Calculated properties

crystal  symmetry  case  theory  remark  result  measured
Fe$_{3}$Se$_{4}$ (triiron tetraselenide)  R-3, rhombohedral  -  LDA  -  density of states within about 0.4 eV of the Fermi energy 0.734 states/eV per atom; spin polarisation in the vicinity of the Fermi level 14.78 %; largest on-site spin moment 1.354 μ_B  Fe3Se4 (monoclinic Cr3S4 type, C2/m): ordered moment 2.89 μB (powder, for Fe, 4.2 K, neutron diffraction)
SrAu$_{2}$AgZn$_{2}$  P-3m1, trigonal  neutral gold on the silver site, 36-atom cell  r2SCAN  -  average outward relaxation of the first-neighbor shell around the defect 0.002 Å; maximum atomic displacement in the host lattice 0.039 Å  -
ZrTiN2  P-3m1  -  LDA  doubtful: it includes the strain energy of another functional's geometry  formation energy per atom -2.20 eV atom⁻¹  -
CaC$_{12}$  P6/mmm, hexagonal  2D form, 2 layers  HSE12s  -  work function Φ 3.51 eV  -
Zr$_{3}$N$_{2}$S  P6$_{3}$/mmc, hexagonal  carbon substitutional on sulfur, 1 in 6  r2SCAN+SOC  -  density of states within about 0.4 eV of the Fermi energy 0.346 states/eV per atom  -
SrCa$_{2}$Pd$_{2}$  P4/mbm, tetragonal  neutral missing palladium atom, 30-atom cell  WC  -  density of states within about 0.4 eV of the Fermi energy 0.485 states/eV per atom  -
Hf2Nb3MoN6  Amm2  -  HSE03  -  calculated band-gap energy 0.00 eV  -
BaCu2Si  Pmmn  -  PBEsol  -  V/N 20.4 Å^3/atom  -
AgAu2Sn  Cmc21  -  r2SCAN+SOC  doubtful: it includes the strain energy of another functional's geometry  formation energy per atom 0.02 eV atom⁻¹  -
Co2Pt4CuAl  Cm  (010) surface, 4.1 Å film  r2SCAN  -  surface energy γ 1.94 J m-2  -
Ba$_{2}$MgAsSb  -  slab model of the (100) surface, about 10 Å thick (on the ordered crystal's own axes)  LDA  -  EA 3.05 eV  -
Y$_{4}$AsSe$_{3}$  Cmmm, orthorhombic  neutral selenium self-interstitial, 32-atom cell  r2SCAN+SOC  -  density of states within about 0.4 eV of the Fermi energy 0.359 states/eV per atom  -
TiWN$_{2}$  P3m1, trigonal  (11-20) slab, 7.6 Å film  HSEsol  -  calculated band-gap energy 0.00 eV  -
MgNi$_{2}$Al  P4/mmm, tetragonal  -  PBEsol  -  lowest optical-branch frequency at the BZ center (negative for an imaginary mode) 171.8 1/cm  -
Ag$_{2}$TlAlS$_{4}$  I-4, tetragonal  zinc substitutional on silver (site 1 of 2), 1 in 8  r2SCAN  doubtful  total spin moment m$_{s}$ of the cell 0.333 μ_B; largest on-site spin moment 0.037 μ_B  -
NbMoRuC  P-6m2, hexagonal  (11-20) slab, 4.5 Å film  r2SCAN+D3(BJ)-ATM  -  density of states within about 0.2 eV of the Fermi energy 0.787 states/eV per atom  -
Y4ZnAl3  P4/mmm  Hf substituting for Y (next to 4 Al and 4 Zn), 25% Hf  r2SCAN  -  density of states within about 0.4 eV of the Fermi energy 0.498 states/eV per atom  -
Na$_{2}$PtTe$_{2}$  Cmc2$_{1}$, orthorhombic  iodine substitutional on tellurium (5-fold site), 1 in 12  r2SCAN+rVV10  doubtful: it includes the strain energy of another functional's geometry  substitutional energy 0.48 eV  -
triclinic CaGe$_{2}$O$_{5}$  -  arsenic substitutional on germanium (site 3 of 3), 1 in 8  HSE06  -  substitutional energy 3.14 eV  -
PdNiAu$_{6}$  I4/mmm, tetragonal  -  PBEsol  -  V/N 15.9 Å^3/atom  -
Nb$_{4}$Cr$_{4}$CN$_{3}$  Amm2, orthorhombic  -  PBEsol  -  density of states within about 0.4 eV of the Fermi energy 0.431 states/eV per atom  -
MgBe2P2  P-3m1  -  SevenNet-0+D3(BJ) (machine-learned potential)  -  V/N 13.7 Å^3/atom  -
Zr$_{4}$Sb$_{2}$AsP  P-3m1, trigonal  neutral missing arsenic atom, 32-atom cell, from the pure elements  PBEsol  -  energy of formation 4.27 eV  -
Ba$_{2}$CdAsBi  Cmc2$_{1}$, orthorhombic  -  HSE06  -  formation energy per atom -1.02 eV atom⁻¹  -
Mo$_{3}$Sb  Pm-3n, cubic  -  HSE12s  -  density of states within about 0.4 eV of the Fermi energy 0.454 states/eV per atom  -
Y$_{6}$FeIn$_{2}$  P-62m, hexagonal  neutral missing indium atom, 27-atom cell  PBEsol  -  density of states within about 0.4 eV of the Fermi energy 1.179 states/eV per atom; total spin moment m$_{s}$ of the cell 0.000 μ_B; largest on-site spin moment 0.000 μ_B  -
BiSBr (bismuth sulfobromide)  P2$_{1}$/m, monoclinic  2D form, 2 layers  rVV10  -  EA 5.22 eV  -
Rb$_{2}$LiAs  Cmcm, orthorhombic  (010) slab, 16.4 Å film  PET-MAD-S 1.6+D3(BJ) (machine-learned potential)  -  surface energy γ 0.59 J m-2  -
tetragonal zircon bismuth vanadate  I4$_{1}$/amd, tetragonal  (100) slab, 7.3 Å film  PBEsol  -  EA 4.40 eV  -
HgBiAs  P3m1, trigonal  (11-20) slab, 6.1 Å film  PBEsol  -  surface energy γ 0.39 J m-2  -
2H-silver aluminate  -  chromium substitutional on silver, 1 in 8  r2SCAN  -  a-axis length 2.879 Å; unit-cell parameter c 12.23 Å; mean dopant–neighbour distance over the 2 closest atoms 2.033 Å; ΔV/V (per-atom volumes) -0.338 %  -
RuCuAl$_{3}$  I4mm, tetragonal  (110) slab, 8.8 Å film  MACE-MPA-0 (machine-learned potential)  -  surface energy γ 1.21 J m-2  -